LDA gives Pt₂Ge [No. 194] (at 20 GPa) a V/N of 13.9 A^3/atom.
PBEsol gives FeCoPt2 [P4/mmm] a net magnetic moment μ of 1.38 μ_B/atom.
r2SCAN gives AgCu3Ni2Sn2 [Amm2] a density of electronic states g(E) within roughly 0.2 eV on either side of the Fermi level of 0.433 states/eV per atom.
r2SCAN gives cinnabar HgTe (at 4 GPa) a calculated band gap of 0.54 eV. Measurements on HgTe (zincblende, F-43m) at ambient pressure find a band gap of 0.0 eV (298 K, zero-gap, direct).
r2SCAN predicts that Co₆PtNi [No. 187] has a calculated band gap of 0.00 eV.
vdW-DF-cx gives CrNbCSi [R3m] (-1.6% biaxial strain in the (0001) plane) a density of electronic states g(E) within roughly 0.2 eV on either side of the Fermi level of 0.918 states/eV per atom, a mean carrier speed at the Fermi energy of 2.697 10⁵ m/s, a spin polarization near EF of -8.96 % and a maximum site-projected spin moment of 0.219 μ_B.
MACE-MPA-0 (machine-learned potential) gives BaCu₂SnSe₄ [No. 40] (-2% biaxial strain in the (001) plane) a V/N of 26.6 A^3/atom. When unstrained BaCu2SnSe4 (Ama2) is measured, the volume is 26.37 Å³/atom (298 K, diffraction).
PBE gives NaCl-type TmN (+1.2% shear strain between [001] and [110]) a net magnetic moment μ of 0.95 μ_B/atom.
rigid-ion Morse (force field) gives Ba₂SrTi₃O₉ [No. 25] (+1% uniaxial strain along [010]) (remark: doubtful) a softest optical mode frequency at q = 0 (negative if unstable) of 100.9 cm⁻¹.
PET-MAD-S 1.6+D3(BJ) (machine-learned potential) predicts that CrO₃ [No. 40] (+1.6% biaxial strain in the (010) plane) has a strain energy per atom of 1.274 meV/atom and an average in-plane normal stress (+ tensile, − compressive) of 0.886 GPa.
PBE gives LaNiBN [No. 129] (-1.5% biaxial strain in the (100) plane) a density of electronic states g(E) within roughly 0.2 eV on either side of the Fermi level of 0.438 states/eV per atom, a strain energy per atom of 4.711 meV/atom and an average in-plane normal stress (+ tensile, − compressive) of -3.455 GPa.
PW91 predicts that Heusler MnPd₂Ge [No. 225] has a density of electronic states g(E) within roughly 0.2 eV on either side of the Fermi level of 0.492 states/eV per atom, a mean carrier speed at the Fermi energy of 5.672 10⁵ m/s, a spin polarization near EF of -11.09 % and a maximum site-projected spin moment of 3.707 μ_B.
PBEsol predicts that MgCdZnS3 [P3m1] has a hole effective mass mh* harmonically averaged over directions of 0.441 m_e, a VRH shear modulus G of 20.83 GPa, an E_VRH of 56.40 GPa, a C11 of 96.71 GPa and a C12 of 47.57 GPa.
PET-OMAD-S (machine-learned potential) predicts that gray tin (Sn) (-1.6% uniaxial strain along [001]) has a strain energy per atom of 0.970 meV/atom and a σ (uniaxial, tension positive) of -0.537 GPa.
PBEsol gives CrSe [No. 194] (remark: not the ground state) a length of lattice vector a of 3.674 Å, a c of 5.784 Å, a crystallographic density Dx of 6.432 g/cm^3 and a mean distance to the closest neighbouring atom of 2.567 Å. When it is measured, a = 3.691, c = 6.031 Å (NiAs type) and the density is 6.1 g/cm³ (hexagonal, 298 K).
LDA predicts that SnSeTe [No. 156] has a V/N of 26.2 A^3/atom.
PBEsol predicts that YNi2Al3 [P6/mmm] has a length of lattice vector a of 8.937 Å, a c of 4.034 Å, a crystallographic density Dx of 5.128 g/cm^3, a mean distance to the closest neighbouring atom of 2.557 Å, a smallest first-neighbour distance of nickel of 2.467 Å and a first-shell Ni bond distance (max.) of 2.474 Å. Experimentally, it has a = 9.02, c = 4.07 Å (HoNi2.6Ga2.4 type).
HSE06@PBE predicts that ferroelectric LiNbO3 [R3c] has a calculated band gap of 5.46 eV. When it is measured, the optical gap is 3.9 eV (single crystal).
MACE-MPA-0 (machine-learned potential) predicts that ordered Zn₀.₅Hg₀.₅S [No. 156] has a formation enthalpy of -0.44 eV/atom.
PBE gives bcc Fe [Im-3m] (at 2 GPa) a calculated band gap of 0.00 eV. In experiments on Fe (Im-3m) at ambient pressure, the band gap is 0 eV (a metal, no gap).
PBEsol predicts that TaNb₂VO₁₀ [No. 6] (remark: doubtful) has an electron effective mass m* of 2.14 m_e.
rev-vdW-DF2 predicts that Mo₂SSe₂Te [No. 156] (+0.5% biaxial strain in the (0001) plane) has a hole effective mass mh* harmonically averaged over directions of 0.988 m_e, a strain energy per atom of 0.591 meV/atom and an average in-plane normal stress (+ tensile, − compressive) of 1.032 GPa.
r2SCAN gives CoNi₂Si₆ [No. 71] (at 5 GPa) a density of electronic states g(E) within roughly 0.2 eV on either side of the Fermi level of 0.117 states/eV per atom.
rev-vdW-DF2 predicts that Pt2Mo-type VNi₂ (-2% uniaxial strain along [100]) has a density of electronic states g(E) within roughly 0.2 eV on either side of the Fermi level of 0.833 states/eV per atom and a mean carrier speed at the Fermi energy of 3.677 10⁵ m/s.